Calculations on CV2 (P-3m1) with PET-MAD-S 1.6 (machine-learned potential) yield a volume per atom of 10.7 Å^3/atom. Measurements on CV2 (Pbcn) find a volume of 10.99 Å³/atom (diffraction). Calculations on TaNi₃ (P6₃/mmc) with SG4 yield a volume per atom of 11.9 Å^3/atom. In the lab, TaNi3 (Pmmn) shows a volume of 12.22 Å³/atom (diffraction). Calculations on Ir₂GaB (Cmcm) with r2SCAN yield a near-Fermi-level density of states (DOS, window half-width ≈ 0.2 eV) of 0.266 states/eV per atom. Calculations on YO2 (I41/amd) with LDA (remark: doubtful: it includes the strain energy of another functional's geometry) yield a formation energy from the elements of -2.77 eV/atom. With r2SCAN, we obtain for ScCuGa₂ (Cmcm) a near-Fermi-level density of states (DOS, window half-width ≈ 0.2 eV) of 0.391 states/eV per atom, a polycrystalline shear modulus in the Voigt-Reuss-Hill approximation of 62.55 GPa, a Young's modulus E in the Hill approximation of 156.5 GPa, an isotropic Poisson ratio (VRH) of 0.251, a polycrystalline longitudinal sound velocity of 5.383 km/s and a shear sound speed (polycrystalline) of 3.105 km/s. Calculations on CaAuIn₃ (I4mm) with MACE-MPA-0 (machine-learned potential) yield an elastic constant C44 of 13.46 GPa, an isotropic Poisson ratio (VRH) of 0.376, a polycrystalline longitudinal sound velocity of 2.931 km/s, a shear sound speed (polycrystalline) of 1.307 km/s and a Debye temperature from elastic constants of 147.6 K. With rSCAN, we obtain for cubic TiS₂ (Fd-3m) an optical reflectance for 589 nm light of 43.84 %, a RI at 589 nm of 2.447, a k (589 nm) of 2.355, a RI at 193 nm of 0.977 and a k (193 nm) of 1.794. As measured, TiS2 (P-3m1) has a refractive index of 3.79 (at 589 nm, only one index listed). With PET-OMat-S (machine-learned potential), we obtain for UPt4Cd (F-43m) (remark: not the ground state) a polycrystalline longitudinal sound velocity of 3.984 km/s, a shear sound speed (polycrystalline) of 2.134 km/s and a Debye temperature from elastic constants of 269.1 K. Calculations on Ba₃ZnAs₂O (P4/mmm) (under 1 GPa pressure) with r2SCAN yield a computed bandgap of 0.67 eV. Calculations on YZrSbO₆ (P-31m) with v2-sregTM yield an electron effective mass of 0.56 m0. With r2SCAN, we obtain for Fe₃Sn₄ (C2/m) a volume per atom of 19.0 Å^3/atom. Calculations on ordered NaSbTe₀.₅Se₁.₅ (P1) with HSE06 yield a formation energy from the elements of -0.65 eV/atom. Calculations on Ni₉ZnSb₂ (P4/mmm) with PBEsol yield a volume per atom of 11.9 Å^3/atom. With PBEsol, we obtain for WGe₂ (I4/mmm) a formation energy from the elements of -0.03 eV/atom. Calculations on ZrNiSi (P63mc) (on the lattice of ZrPdSi) with r2SCAN yield a mean NN distance of 2.576 angstrom and an average distance from the Ni site to its 7 nearest neighbors of 2.600 angstrom. With PBEsol, we obtain for PuB₂C (R-3m) ((10-10) biaxial strain, ε = +4.5%) a volume per atom of 11.7 Å^3/atom.